We ran DFT (r2SCAN) on Cd2SeTe [#115] and found that its volume per atom is 32 Å3/atom. When Al4PAs3 [#8] (Cm ordering, 46% unlike pairs) is calculated with PET-OMAD-S (machine-learned potential), the relative energy taking the Cm atomic ordering with 42% unlike-species pairs as zero is -0.440 meV per atom. We ran r2SCAN+D4 on BiSrO2I [#63] and found that its static dielectric constant ε0 is 12. When WMoSi4 [C2/m] (-1% biaxial strain in the (001) plane) is calculated with PW91, the N(E) within ~0.2 eV of EF is 0.083 states/eV per atom. When ZrHfO4 [#115] (under biaxial strain of +3.6% in the (001) plane) is calculated with DFT (PBE), the energy difference ΔE with respect to the unstrained lattice is 46.56 meV per atom and the mean in-plane stress (negative in compression) is 17.37 GPa. We ran HSE06@PBE on a two-dimensional (2D) nanosheet of SbAsN2 and found that its ionisation energy is 5.4 eV. We ran SevenNet-l3i5 (machine-learned potential) on spinel SnCd2O4 and found that its volume per atom is 15 Å3/atom. As measured, SnCd2O4 (Pbam) has a volume of 12.51 Å³/atom (diffraction). We ran EAM (force field) on B2 WMo [Pm-3m] (-1.5% uniaxial strain along [111]) and found that its energy difference ΔE with respect to the unstrained lattice is 4.086 meV per atom and its axial stress under uniaxial loading (tensile positive) is -5.591 GPa. We ran DFT (PBE) on Al3Co2Ni [#164] and found that its formation energy is -0.6 eV/atom. We ran SevenNet-l3i5 (machine-learned potential) on CoF2 [P42/mnm] (+1.6% biaxial strain in the (001) plane, other dimensions held) and found that its lowest optical phonon frequency at Γ (imaginary shown as negative) is 78.53 cm^-1. When CuCNS [P63mc] is calculated with PBEsol0, the theoretical smallest direct gap is 3.973 eV. In the lab, CuCNS (rhombohedral beta-CuCNS, R3m) shows a smallest direct gap of 3.84 eV (film, UV-vis absorption). We ran hybrid DFT (HSE06) on Ge2Ga2O5 [P-3m1] and found that its theoretical energy band gap is 1.4 eV. When MoSeTe [#156] is calculated with PET-OMat-S+D3(BJ) (machine-learned potential), the formation energy is -0.5 eV/atom. We ran DFT (PBEsol) on SnSi5C6 [#146] (under biaxial strain of -1.6% in the (0001) plane) and found that its unit-cell edge length a is 5.378 Å, its c is 15.60 Å, its density is 4.223 g/cc, its ⟨dNN⟩ is 1.885 Å, its min. Sn–1NN distance is 2.094 Å and its largest Sn–ligand distance in the first coordination shell is 2.099 Å. When NbAlCoNi [Pmmm] (on the lattice of NbRuCoNi) is calculated with PET-OMat-S (machine-learned potential) (remark: without LO-TO splitting), the top zone-centre optical mode is 411 cm^-1. When Pb2AsTaO6 [Amm2] is calculated with DFT (PBE), the direction-averaged hole mass mh (harmonic mean) is 0.353 m_e. When Li2TaNbO6 [C2/m] is calculated with PBE+U, the volume per atom is 13 Å3/atom. When a sheet of BiScSeTe2 (+1.2% uniaxial strain along a shortest lattice vector) is calculated with HSEsol, the ionisation energy is 5.8 eV. When InPdLu [#189] (+2% biaxial strain parallel to (0001), zero out-of-plane strain) is calculated with r2SCAN+SOC, the N(E) within ~0.2 eV of EF is 0.597 states/eV per atom. We ran DFT (PBEsol) on W2Hf3Si3 [#193] and found that its N(E) within ~0.4 eV of EF is 0.494 states/eV per atom. We ran LAK on Al4Cu3Ag3La2 [#38] (remark: doubtful: it includes the strain energy of another functional's geometry) and found that its formation energy is -0.3 eV/atom. When MnO2 [P42nm] (-3% biaxial strain in the (001) plane) is calculated with SevenNet-l3i5 (machine-learned potential), the energy difference ΔE with respect to the unstrained lattice is 16.56 meV per atom and the mean in-plane stress (negative in compression) is -10.02 GPa. When Hf3C2 [P63/mmc] (at 3 GPa) is calculated with DFT (r2SCAN), the N(E) within ~0.2 eV of EF is 0.242 states/eV per atom. When AlScN2 [#156] is calculated with DFT (r2SCAN), the lowest optical phonon frequency at Γ (imaginary shown as negative) is 115.4 cm^-1, the direction-averaged optical dielectric constant is 5.332, the static refractive index n(0) averaged over directions is 2.309 and the optical birefringence (extraordinary minus ordinary) is -0.016. We ran PBE+U on MgCuFeF6 [P321] and found that its unit-cell edge length a is 8.912 Å and its c is 4.726 Å. When Nb3ZrN4 [C2/m] is calculated with PET-MAD-S 1.6 (machine-learned potential), the bulk modulus K is 243 GPa. We ran DFT (PBE) on SnGeO4 [#13] (under biaxial strain of +1% in the (001) plane) (remark: doubtful) and found that its direction-averaged hole mass mh (harmonic mean) is 3.958 m_e. When Co6ZrGe3Si3 [#187] is calculated with PW91, the N(E) within ~0.4 eV of EF is 0.664 states/eV per atom. We ran DFT (PBEsol) on Cd2SSe [#187] (remark: doubtful: the gap is so narrow that the bands may be crossed or inverted) and found that its theoretical smallest direct gap is 0.112 eV. We ran r2SCAN+rVV10 on a two-dimensional (2D) nanosheet of Cr2IBr5 (biaxially strained in plane by -2%) and found that its net spin moment is 0.8 μB/atom. We ran PET-OMAD-S+D3(BJ) (machine-learned potential) on HfSSe [#156] (+1% strain applied along the [11-20] axis) and found that its lowest optical phonon frequency at Γ (imaginary shown as negative) is 112.7 cm^-1. We ran DFT (PBE) on tetragonal Ruddlesden-Popper Hf2Sr3O7 (at a pressure of 7.5 GPa) and found that its unit-cell edge length a is 4.065 Å, its c is 20.66 Å, its density is 7.118 g/cc, its ⟨dNN⟩ is 2.163 Å, its min. Hf–1NN distance is 2.033 Å and its largest Hf–ligand distance in the first coordination shell is 2.064 Å.